DFT results

At the PBEsol level, TaBiSn2O6 [P4/mmm, #123] shows a density of states within about 0.2 eV of the Fermi level of 0.244 states/eV per atom.
According to r2SCAN, delta′-niobium mononitride [P6_3/mmc, #194] (uniaxial strain ε = +1% along [0001]) has a density of states within about 0.2 eV of the Fermi level of 0.180 states/eV per atom, a mean Fermi velocity of 4.170 10⁵ m/s, an energy relative to the unstrained cell of 1.811 meV/atom and a uniaxial stress, positive in tension of 5.681 GPa.
According to PBEsol, WTaCSi [R3m, #160] has a density of states within about 0.2 eV of the Fermi level of 0.710 states/eV per atom and a mean Fermi velocity of 4.288 10⁵ m/s.
At the PBE level, rhombohedral BFO (biaxially strained by -2% in the (10-10) plane) (remark: not the ground state) shows a density of states within about 0.2 eV of the Fermi level of 0.632 states/eV per atom, a spin polarisation near the Fermi level of -52.92 %, a largest spin moment on one atom of 3.192 μB, an energy relative to the unstrained cell of 4.444 meV/atom and a mean in-plane stress, positive in tension of -2.408 GPa. Measurements on unstrained BiFeO3 (perovskite, R3c) find an ordered moment of 3.7 μB (for Fe, neutron diffraction).
According to optB86b-vdW, Cu3AgZr2 [P3m1, #156] (constrained to the Ti2AgCu3 lattice) has a density of states within about 0.2 eV of the Fermi level of 0.510 states/eV per atom.
According to PBEsol, Ga2TeS [R-3m, #166] (biaxially strained by -0.5% in the (10-10) plane) has a density of states within about 0.2 eV of the Fermi level of 0.410 states/eV per atom, a mean Fermi velocity of 8.598 10⁵ m/s, an energy relative to the unstrained cell of 0.453 meV/atom and a mean in-plane stress, positive in tension of -0.514 GPa.
At the r2SCAN level, Al2Y2GeSi [Amm2, #38] shows a density of states within about 0.2 eV of the Fermi level of 0.251 states/eV per atom.
According to RPBE, WVCO [R3m, #160] has a density of states within about 0.2 eV of the Fermi level of 0.482 states/eV per atom and a mean Fermi velocity of 4.098 10⁵ m/s.
At the TPSS level, tungsten mononitride [C2/m, #12] shows a density of states within about 0.2 eV of the Fermi level of 0.171 states/eV per atom and a mean Fermi velocity of 3.981 10⁵ m/s.
At the rSCAN level, hcp rhenium shows a density of states within about 0.2 eV of the Fermi level of 0.809 states/eV per atom and a mean Fermi velocity of 5.690 10⁵ m/s.
According to PBE, PtRu2Ir3Si3 [Amm2, #38] has a density of states within about 0.2 eV of the Fermi level of 0.769 states/eV per atom.
According to r2SCAN+rVV10, W2NbGe3Si3 [I4mm, #107] (biaxially strained by +1% in the (100) plane) has a density of states within about 0.2 eV of the Fermi level of 0.234 states/eV per atom.
According to WC, a 2D sheet of molybdenum(IV) telluride (both in-plane lattice constants changed by +1.6%) has a density of states within about 0.2 eV of the Fermi level of 0.209 states/eV per atom, an energy relative to the unstrained cell of 6.688 meV/atom and a mean in-plane stress, positive in tension of 1.780 N/m.
According to LDA, a sheet of SrHfTe6 has a density of states within about 0.2 eV of the Fermi level of 0.391 states/eV per atom.
According to RPBE+SOC, rock-salt HfN [Fm-3m] has a density of states within about 0.2 eV of the Fermi level of 0.317 states/eV per atom, a mean Fermi velocity of 10.28 10⁵ m/s, a shear modulus (Hill average) of 145.7 GPa, a Young's modulus (Hill average) of 366.3 GPa, an elastic constant C11 of 540.5 GPa and an elastic constant C12 of 106.8 GPa. Experimentally, it has a shear modulus of 141 GPa (isotropic average), a Young's modulus of 420 GPa (ceramic, 298 K, stoichiometric, porosity unknown), a C11 of 679 GPa (rock salt) and a C12 of 119 GPa (295 K, neutron scattering).
According to r2SCAN, iridium dioxide [P4_2/mnm, #136] (external pressure of 2 GPa) has a density of states within about 0.2 eV of the Fermi level of 0.467 states/eV per atom.
According to LDA (VWN), bcc Fe [Im-3m] has a density of states within about 0.2 eV of the Fermi level of 0.993 states/eV per atom, a mean Fermi velocity of 4.119 10⁵ m/s, a spin polarisation near the Fermi level of 41.36 % and a largest spin moment on one atom of 2.101 μB. Experimentally, it has an ordered moment of 2.2 μB (for Fe, neutron scattering).
At the optB86b-vdW level, Sr2NbTiO6 [P4/mmm] (+1% uniaxial strain along [001]) shows a density of states within about 0.2 eV of the Fermi level of 0.204 states/eV per atom.
At the PBEsol level, layered lithium nickelate (biaxially strained by +2.4% in the (0001) plane) shows a density of states within about 0.2 eV of the Fermi level of 0.579 states/eV per atom, a mean Fermi velocity of 1.571 10⁵ m/s, a spin polarisation near the Fermi level of 99.78 %, a largest spin moment on one atom of 0.735 μB, an energy relative to the unstrained cell of 9.264 meV/atom and a mean in-plane stress, positive in tension of 7.667 GPa.
According to SCAN, PtNiPd2Ge4 [Pm, #6] has a density of states within about 0.2 eV of the Fermi level of 0.298 states/eV per atom.
At the PBE+rVV10L level, PbSnNi3S2 [R-3m, #166] (biaxially strained by +3% in the (0001) plane) shows a density of states within about 0.2 eV of the Fermi level of 0.501 states/eV per atom.
According to r2SCAN, HfTiCN [P4/mmm, #123] (biaxially strained by -1.6% in the (100) plane) has a density of states within about 0.2 eV of the Fermi level of 0.283 states/eV per atom, a mean Fermi velocity of 6.941 10⁵ m/s, an energy relative to the unstrained cell of 11.36 meV/atom and a mean in-plane stress, positive in tension of -10.48 GPa.
According to revPBE, TiCdH3F3 [Pmmm, #47] (uniaxial strain ε = +2.4% along [010]) has a density of states within about 0.2 eV of the Fermi level of 0.133 states/eV per atom, a spin polarisation near the Fermi level of 74.49 % and a largest spin moment on one atom of 0.374 μB.
At the LDA level, Zr3HfSi4 [Pm, #6] shows a density of states within about 0.2 eV of the Fermi level of 0.258 states/eV per atom.